Formula; Space group; experimental value; Method; G [GPa]; Elastic modulus [GPa]
CdC6O2N10H8; Fdd2; -; r2SCAN+rVV10; 9; 23
Sr2ZnS3; Pnma; -; r2SCAN+rVV10; 33; 83
Fe5Ir; P-3m1; -; DFT-r2SCAN; 74; 198
scandium bismuth telluride (Sc2BiTe); Pbcm; -; DFT-r2SCAN; 39; 98
intermetallic Ag5Au5Zn2; C2/m; -; DFT-r2SCAN; 24; 68
zirconium titanium antimonide (ZrTi2Sb); Cmcm; -; DFT-r2SCAN; 42; 112
gamma-Ge3N4; Fd-3m; shear modulus = 188 GPa (laser ultrasonics); r2SCAN+rVV10; 183; 443
iron aluminum silicide (FeAlSi); P4mm; -; DFT-r2SCAN; 84; 203
BN3Ti4; Cmcm; -; DFT-r2SCAN; 186; 453
samarium cobalt oxide (SmCoO3); Pnma; -; DFT-r2SCAN; 102; 262
sodium indium oxide (NaInO2); R-3m; -; DFT-r2SCAN; 64; 159
β-V2N; P-31m; -; DFT-r2SCAN; 151; 385
nickel manganese oxide (Ni2Mn3O8); P63mc; -; r2SCAN+U+rVV10; 50; 138
ScZrPt6; P4/mmm; -; DFT-r2SCAN; 103; 268
lithium manganese oxide (LiMn3O6); Cm; -; DFT-r2SCAN; 79; 199
lead lanthanum oxide (PbLa2O2); I4/mmm; -; r2SCAN+rVV10; 33; 83